Calculated properties

Calculations on ZrTiSi4 (P2/c) with PET-MAD-S 1.6 (machine-learned potential) yield a heat of formation of -0.50 eV/atom. With PBE+D3(BJ), we obtain for ordered AlTe0.25Se0.375S0.375 (P3m1) a heat of formation of -0.62 eV/atom. Calculations on MgCd5S3Te3 (Pm) with GGA-PBE yield a heat of formation of -0.63 eV/atom. Calculations on Al2CS (R3m) with PET-OMAD-S+D3(BJ) (machine-learned potential) yield a heat of formation of -0.48 eV/atom. Calculations on Ca3AsBr3 (Pm-3m) with r²SCAN yield a heat of formation of -2.13 eV/atom. With GGA-PBE, we obtain for Sr3CdFe2O6 (C2/m) a heat of formation of -1.89 eV/atom. Calculations on γ-silicon nitride with GGA-PBE (remark: doubtful: it includes the strain energy of another functional's geometry) yield a heat of formation of -0.95 eV/atom. Experimentally, Si3N4 (Fd-3m) has a formation enthalpy of -776 kJ/mol (powder, oxide melt drop solution calorimetry). With GGA-PBEsol, we obtain for Cs4TlIn3I8 (P-3m1) (remark: doubtful: it includes the strain energy of another functional's geometry) a heat of formation of -1.10 eV/atom. With GGA-PBE, we obtain for TaMoN2 (P-3m1) a heat of formation of -0.67 eV/atom. With MACE-MPA-0+D3(BJ) (machine-learned potential), we obtain for a sheet of Hf2SSe3 (Pm) (1 layer) a heat of formation of -1.35 eV/atom. With GGA-PBEsol, we obtain for chalcopyrite silver thiogallate a heat of formation of -0.52 eV/atom. In the lab, it shows a formation enthalpy of -302.8 kJ/mol (298 K, EMF). With GGA-PBEsol, we obtain for WSiGe (Pmmn) (remark: doubtful: it includes the strain energy of another functional's geometry) a heat of formation of -0.22 eV/atom. With SCAN, we obtain for Sn5Si4C3 (Cm) (remark: doubtful: it includes the strain energy of another functional's geometry) a heat of formation of 0.55 eV/atom. Calculations on Cs2TiBrI4Cl (Cm) with optB88-vdW yield a heat of formation of -1.75 eV/atom. Calculations on WAl5 (P6_322) with revPBE (remark: doubtful: it includes the strain energy of another functional's geometry) yield a heat of formation of -0.16 eV/atom. With MACE-MPA-0+D3(BJ) (machine-learned potential), we obtain for GeSi2N4 (Pm) a heat of formation of -0.90 eV/atom. Calculations on scandia (R-3c) with LDA (remark: doubtful: it includes the strain energy of another functional's geometry) yield a heat of formation of -3.93 eV/atom. In the lab, Sc2O3 (Ia-3) shows a formation enthalpy of -1905 kJ/mol, or -3.949 eV/atom. With LDA, we obtain for a sheet of PdNb2S6 (C2/m) (1 layer) (remark: doubtful: it includes the strain energy of another functional's geometry) a heat of formation of -0.91 eV/atom. Calculations on ZnCuRh4O8 (F-43m) with WC (remark: doubtful: it includes the strain energy of another functional's geometry) yield a heat of formation of -0.79 eV/atom. With GGA-PBEsol, we obtain for ScTi3N4 (Cmmm) a heat of formation of -1.98 eV/atom. With PBE+D3(BJ), we obtain for KSrCO3F (P-6m2) (remark: doubtful: it includes the strain energy of another functional's geometry) a heat of formation of -2.50 eV/atom. With LDA, we obtain for TiSi3C4 (P3m1) (remark: doubtful: it includes the strain energy of another functional's geometry) a heat of formation of -0.15 eV/atom. Calculations on ZnSiN2 (R-3m) with GGA-PBEsol (remark: doubtful) yield a heat of formation of -0.47 eV/atom. Calculations on SnHfGeSiO8 (P2) with RPBE (remark: doubtful: it includes the strain energy of another functional's geometry) yield a heat of formation of -1.97 eV/atom.